Simulation summary

Crystal; Space group; Case; Method; Remark; Result; experiment
Be1 Hg4 S3 Te2; No. 160; -; r²SCAN+rVV10; -; calculated band gap 0.00 eV; -
ordered Mg₀.₄Cd₀.₂Zn₀.₄S; No. 119; -; hybrid DFT (HSE06); -; calculated smallest direct gap 3.389 eV; -
Ba3 O9 Pb1 Zr2; No. 164; (0001) plane strained biaxially by -1.5%; DFT (r2SCAN); -; volume 14.8 Å³/atom; -
In3Ga5As8; P3m1; -; r²SCAN+D3(BJ); -; formation energy -0.37 eV/atom; -
A15 V₃Ga; -; -; hybrid DFT (HSE06); -; lowest optical phonon at the zone centre (negative if imaginary) -152.4 cm⁻¹; -
AgAlO2; P63/mmc; +3% uniaxial strain along [0001]; MS-PBEl; -; "energy relative to the unstrained cell 12.57 meV/atom; uniaxial stress, positive in tension 11.84 GPa"; -
TiCuAl6; P4/mmm; -; hybrid DFT (HSE06); -; lowest optical phonon at the zone centre (negative if imaginary) 55.36 cm⁻¹; -
ordered Cs₀.₅Rb₀.₅KAuSb; No. 6; (001) plane strained biaxially by -1.5%; DFT-PBEsol; doubtful; static dielectric constant 13.6; -
half-Heusler TiIrSb; -; -; DFT-PBEsol; -; static dielectric constant 25.8; -
Er1 Mg3; No. 225; -; DFT-PBEsol; -; formation energy -0.09 eV/atom; -
Ir4 Sr1 Y1; No. 216; -; r²SCAN+SOC; -; calculated band gap 0.00 eV; -
La1 Pt2 Sc1 Zn1; No. 119; (001) plane strained biaxially by +1.5%; hybrid DFT (HSE06); -; volume 21.3 Å³/atom; -
Al1 Cu2 La1 Mg1; No. 119; -; HSEsol; -; calculated band gap 0.00 eV; -
ordered Hg₀.₂₅Zn₀.₇₅Se₀.₂₅Te₀.₇₅; No. 160; -; DFT-PBEsol; -; "shear modulus (Hill average) 20.42 GPa; Young's modulus (Hill average) 53.86 GPa; elastic constant C11 78.63 GPa; elastic constant C12 34.37 GPa; elastic constant C13 31.92 GPa; elastic constant C33 92.72 GPa"; -
A15 V₃Co; -; -; hybrid DFT (HSE06); doubtful: the average over energy may be far from the value at the Fermi level itself, and can even change the other way; density of states within about 0.2 eV of the Fermi level 0.340 states/eV per atom; -
C1 Si7; No. 25; uniaxial [100] strain of -2.4%, laterally clamped; LAK; -; calculated band gap 0.00 eV; -
InGa3N4; R3m; +1.5% shear strain between [1-100] and [11-20]; DFT-PBEsol; -; "energy relative to the unstrained cell 0.851 meV/atom; shear stress 1.470 GPa"; -
L12 LaSn₃; -; -; HISS; -; volume 27.4 Å³/atom; volume = 27.34 Å³/atom (diffraction)
ordered In₀.₅Ga₀.₅Te₀.₅S₂.₅; No. 1; -; PET-MAD-S 1.6 (machine-learned potential); -; lowest optical phonon at the zone centre (negative if imaginary) 52.94 cm⁻¹; -
Au1 Ga1 La1 Zn2; No. 119; -; DFT (r2SCAN); without LO-TO splitting; highest zone-center phonon frequency 213 cm-1; -
Cu1 S3 Sn1; No. 148; -0.75% strain applied along the [0001] axis; rVV10; -; "density of states within about 0.2 eV of the Fermi level 0.786 states/eV per atom; energy relative to the unstrained cell 0.108 meV/atom; uniaxial stress, positive in tension -0.241 GPa"; -
Cu2 S3 Si1; No. 36; -; DFT (r2SCAN); without LO-TO splitting; highest zone-center phonon frequency 553 cm-1; -
Sr2Ag2PAs; P-6m2; -; DFT-PBEsol; -; "elastic constant C44 32.43 GPa; Poisson's ratio (Hill average) 0.241; longitudinal speed of sound in a polycrystal 4.304 km/s; transverse speed of sound in a polycrystal 2.513 km/s; elastic Debye temperature 290.5 K"; -
Au3 Sc4; No. 166; -; DFT (r2SCAN); -; volume 21.3 Å³/atom; -
Zn2SiO4; I-42d; at 9 GPa; DFT-PBEsol; -; static dielectric constant 11.2; Zn2SiO4 (willemite, R-3) at ambient pressure: static permittivity = 6.6 (ceramic, at microwave frequency)
Cs3K2AgSb2; R-3m; -; OFR2; -; mean electron effective mass 0.21 m_e; -
ordered ReS₁.₂₅Se₀.₇₅; No. 156; -; r²SCAN+D3(BJ); -; lowest optical phonon at the zone centre (negative if imaginary) 17.65 cm⁻¹; -
Ni1 Sn1 Zr1; No. 186; -; DFT-PBEsol; -; "density of states within about 0.2 eV of the Fermi level 0.252 states/eV per atom; shear modulus (Hill average) 72.59 GPa; Young's modulus (Hill average) 183.3 GPa; elastic constant C11 238.6 GPa; elastic constant C12 109.1 GPa; elastic constant C13 79.63 GPa"; Ni1 Sn1 Zr1 (half-Heusler, F-43m): shear modulus = 85 GPa (isotropic polycrystal, printed as c44, RUS), Young's modulus = 241.1 GPa (polycrystal, hot-pressed, nanoindentation)
ordered SnS₁.₅Te₀.₅; No. 31; -; hybrid DFT (HSE06); -; calculated band gap 0.00 eV; -
Ca1 Te4 Tl2; No. 66; at the lattice parameters of CaIn₂Te₄; hybrid DFT (HSE06); -; calculated smallest direct gap 0.590 eV; -
Se1 Zn1; No. 160; (0001) plane strained biaxially by +1%; DFT (r2SCAN); without LO-TO splitting; highest zone-center phonon frequency 234 cm-1; unstrained Se1 Zn1 (zinc blende, F-43m): highest zone-centre phonon = 205 cm⁻¹ (powder, 300 K, Raman scattering)
Al1 Cu1 Rh2; No. 225; -; DFT-PBEsol; -; volume 12.8 Å³/atom; -